PBE predicts that intermetallic AgCo2Sn (Pmm2) has a total magnetic moment per atom of 0.56 μ_B/atom.
r²SCAN predicts that fluorite-type NiSi2 has a minimum optical phonon frequency ω_min at the Γ point (imaginary modes negative) of 318.0 cm⁻¹.
PBEsol predicts that the titanium fluoride TiF2 (Fm-3m) has a maximum spin magnetic moment on a single atom of 1.420 μ_B.
PET-OMAD-S+D3(BJ) (machine-learned potential) gives SbSI (Pnma) (+2.25% strain applied along the [001] axis) an E_strain of 1.165 meV atom⁻¹ and a uniaxial tensile stress (negative in compression) of 0.617 GPa.
PET-OMAD-S (machine-learned potential) predicts that A15 Mo3Ga (Pm-3n) (under 4.5 GPa) has a volume of 14.5 Å³ per atom. As measured, Mo3Ga (Pm-3n) at ambient pressure has a volume of 15.06 Å³/atom (65 K, diffraction).
PBE+D3(BJ) predicts that SnSSe (Cm) ((001)-plane biaxial strain: +1%) has an effective mass of electrons of 0.33 mₑ.
LDA predicts that SnSb2Se2Te2 (R-3m) has a bulk modulus B of 58 GPa.
LAK gives the cadmium aluminum indium telluride CdAlInTe4 (I-4) an effective mass of electrons of 0.50 mₑ.
SCAN gives BiSbTe3 (Pmc2_1) a calculated smallest valence-to-conduction band gap at the same k-point of 0.630 eV.
WC predicts that VTeF2 (P4/mmm) (keeping the TaTeF2 lattice) has a DOS within ~0.2 eV of E_F of 0.850 states/eV per atom, an avg. Fermi velocity v_F of 2.287 10⁵ m/s, an electron spin polarization in an energy window around E_F of 75.26 % and a maximum spin magnetic moment on a single atom of 1.692 μ_B.
PBE gives GaAl6Sb7 (R3m) a formation energy from the elements of -0.17 eV/atom.
LDA gives stishovite (SiO2) (P4_2/mnm) a volume of 7.7 Å³ per atom. In the lab, SiO2 (P42/mnm) shows a volume of 7.75 Å³/atom (diffraction).
LDA predicts that Ni6Ge2P (P-62m) ((0001)-plane biaxial strain: -1%) has a volume of 11.1 Å³ per atom.
SCAN gives SnSi2Ge3 (P3m1) (+0.8% strain applied along the [1-100] axis) a DOS within ~0.2 eV of E_F of 0.024 states/eV per atom.
PBEsol gives trigonal Te (P3121) (-2% biaxial strain in the (0001) plane) (remark: without LO-TO splitting) a highest-frequency Γ mode without LO–TO splitting of 124 cm⁻¹. When unstrained Te (P3221) is measured, the highest zone-centre phonon is 142 cm⁻¹ (Raman).
SevenNet-l3i5+D3(BJ) (machine-learned potential) gives cubic perovskite KMgF3 (Pm-3m) ((110)-plane biaxial strain: +0.5%) a minimum optical phonon frequency ω_min at the Γ point (imaginary modes negative) of 145.0 cm⁻¹.
PBE+U gives NaCoVO4 (Cmcm) a formation energy from the elements of -2.06 eV/atom.
LDA predicts that ordered Hf0.5Ti0.5O2 (Pmn2_1) has a calculated energy gap of 3.42 eV. Experiment gives Hf0.5Ti0.5O2 (orthorhombic, Pbcn) an optical gap of 3.42 eV (nanostructure, nanocrystalline sputtered film, allowed indirect transition, optical transmission).
LAK predicts that the copper oxide CuO (P4_2/mmc) (+1.2% strain applied along the [001] axis) has a volume of 11.3 Å³ per atom. Measurements on unstrained CuO (C2/c) find a volume of 10.11 Å³/atom (diffraction).
PBEsol predicts that intermetallic Ru3Co (Pmm2) has a volume of 12.6 Å³ per atom.
PBEsol gives In2GaAlN4 (Cm) (+0.8% biaxial strain in the (001) plane) a first-shell N bond distance (max.) of 2.185 Å and an ε_zz (z normal to the (001) plane) of -0.706 %.
CHGNet 0.3.0 (machine-learned potential) gives L10 NiFe (P4/mmm) ((001)-plane biaxial strain: -0.5%) (remark: without LO-TO splitting) a highest-frequency Γ mode without LO–TO splitting of 161 cm⁻¹.
rSCAN predicts that RbCl (Pm-3m) (-2.4% biaxial strain in the (110) plane) has a volume of 29.1 Å³ per atom. Experiment gives unstrained RbCl (Fm-3m) a volume of 35.63 Å³/atom (diffraction).
revTPSS predicts that the gold bismuth selenide AuBiSe2 (R-3m) has a DOS within ~0.2 eV of E_F of 0.225 states/eV per atom and an avg. Fermi velocity v_F of 6.072 10⁵ m/s.
PBEsol predicts that La5YO9 (Cm) (-3.6% biaxial strain in the (010) plane) has a calculated energy gap of 3.62 eV.
PBEsol gives ordered In0.375Ga0.625N (Pm) ((001)-plane biaxial strain: +0.5%) a volume of 12.9 Å³ per atom.
LDA gives PbSiGe2 (P3m1) a bulk modulus B of 62 GPa.
PET-OMAD-S (machine-learned potential) gives the cesium silver yttrium iodide Cs2AgYI6 (P4/mmm) an elastic tensor component C44 of 3.28 GPa, a ν (Hill average) of 0.308, an aggregate compressional wave velocity V_P of 2.238 km/s, a transverse sound velocity v_t of the polycrystalline aggregate of 1.179 km/s and a Θ_D (elastic) of 112.0 K.
PBE predicts that PbVO2S (P4/mmm) (under 3 GPa) has a total magnetic moment per atom of 0.20 μ_B/atom.
MACE-MPA-0 (machine-learned potential) gives ZnSiO3 (R32) an elastic tensor component C44 of 78.94 GPa.
PBEsol predicts that InGaAl4N6 (Cm) (+1.6% biaxial strain in the (100) plane, other dimensions held) has an E_strain of 7.439 meV atom⁻¹ and an average in-plane normal stress (+ tensile, − compressive) of 6.531 GPa.
GFN1-xTB (tight binding) predicts that an atomically thin sheet of ordered W0.5Mo0.5S2 (+3.2% uniaxial strain along the shortest lattice vector) (remark: without LO-TO splitting) has a highest-frequency Γ mode without LO–TO splitting of 425 cm⁻¹.